Sn₆SiO₈ (P6₃mc, hexagonal) by HSE06 with spin-orbit coupling where it matters, at 300 K => electron density-of-states effective mass (HSE06) 1.00 mₑ
CsZn₄Al₅Te₁₂ (P1, triclinic) by DFT-HSE06 => calculated E_gap 2.70 eV
Sr₂Fe₂GeO₇ (P2₁, monoclinic) by r2SCAN+U => enthalpy of formation -2.36 eV per atom
Ni₂₁Cd₂In₄SbN₇(001) surface (P4/mmm, tetragonal), slab: large by RPBE => hydrogen adsorption energy calculated with the RPBE functional -0.16 eV, chlorine adsorption energy calculated with the RPBE functional -0.80 eV, RPBE adsorption energy difference E_ads(H) − E_ads(Cl) 0.64 eV
Ac3GaO (Pm-3m) by DFT-r2SCAN => magnetic moment 0.00 Bohr magnetons per atom
LaScGe (P-62m, hexagonal) by DFT-r2SCAN => bulk modulus B0 66 GPa
B3 AlAs by DFT-HSE06 => volume per atom 23.0 Å³/atom; vs experiment: volume = 22.67 Å³/atom (diffraction)
BiMn₃(IO₃)(SeO₃)₇ (P1, triclinic) by DFT-HSE06 => calculated Eg^dir 2.24 eV, formation energy ΔEcp relative to the most competing phases 40 meV atom⁻¹
BaO (P63/mmc) by the study of doping limits (r2SCAN, against HSE06's band edges) => VBM-referenced Fermi energy at the hole-doping limit -0.01 eV, n-type Fermi-level limit below EC -0.33 eV
Zr₁₂Sn₂TcSiO₃₂ (Fmm2, orthorhombic) by PBE0 => volume per atom 11.0 Å³/atom
InAl₂As₃ (Cmc2₁, orthorhombic) by DFT-HSE06 => calculated Eg^dir 2.08 eV, calculated band gap in the presence of spin-orbit coupling 1.97 eV
Gd3NSe3 (Pnma) by r2SCAN+rVV10 => enthalpy of formation -2.12 eV per atom
L12 Pt3Pb (Pm-3m) by DFT-r2SCAN => bulk modulus B0 192 GPa
Ca₂CoMoO₆ (P2₁/c, monoclinic) by r2SCAN+U => elastic shear modulus 72 GPa, E 186 GPa
LiInSe₂ (P-4m2, tetragonal) by r2SCAN+rVV10 => enthalpy of formation -1.02 eV per atom
K₅La₄HO₈ (P-1, triclinic) by DFT-HSE06 => calculated Eg^dir 4.18 eV, calculated band gap in the presence of spin-orbit coupling 4.16 eV
LiAgMgSnO₄ (P2₁/c, monoclinic) by r2SCAN+rVV10 => enthalpy of formation -1.95 eV per atom
PdGaF₇ (C2/c, monoclinic) by r2SCAN+rVV10 => enthalpy of formation -2.05 eV per atom
SrPtSb (P-6m2) by r2SCAN+rVV10 => magnetic moment 0.00 Bohr magnetons per atom
Lu₂HfSnS₆ (R3, rhombohedral) by DFT-HSE06 => calculated Eg^dir 2.30 eV
AuTi3N2 (P63/mmc) by DFT-r2SCAN => enthalpy of formation -1.46 eV per atom
La₂MoO₆(116) surface (I4₁/acd, tetragonal) by DFT-r2SCAN => surface energy 0.59 J/m2
RbCaAs (P4/nmm, tetragonal) by HSE06+D3 => enthalpy of formation -1.00 eV per atom
LiMgBN2 (I-4m2) by DFT-r2SCAN => ρ 1.85 g cm⁻³, formation energy ΔEcp relative to the most competing phases -17 meV atom⁻¹, energy of cohesion 4.89 eV per atom; vs experiment: LiMgBN2 (tetragonal): density = 1.81 g/cm³ (X-ray density)
Ni₂Ga₂Ge(0001) surface (P3m1, trigonal), no spin by DFT-r2SCAN => surface energy 1.24 J/m2
W₂SeS₃ (Pnma, orthorhombic) by DFT-r2SCAN => ρ 7.58 g cm⁻³, formation energy ΔEcp relative to the most competing phases 0 meV atom⁻¹, energy of cohesion 5.39 eV per atom
DyPaO₄ (I4₁/amd, tetragonal) by DFT-HSE06 (remark: 4f levels left out) => calculated Eg^dir 4.68 eV
CsPtCuC₄ (Cmme, orthorhombic) by r2SCAN+rVV10 => calculated E_gap 0.00 eV
AlVO₄(112) surface (Cmcm, orthorhombic) by DFT-r2SCAN => surface energy 0.69 J/m2
CoPt₂ (C2/m, monoclinic) by DFT-r2SCAN => volume per atom 14.1 Å³/atom
Ac₃SbAsN (P2₁/c, monoclinic) by DFT-HSE06 => calculated E_gap 0.76 eV
V3Co2B4 (Immm), (141) surface by DFT-r2SCAN => surface energy 2.99 J/m2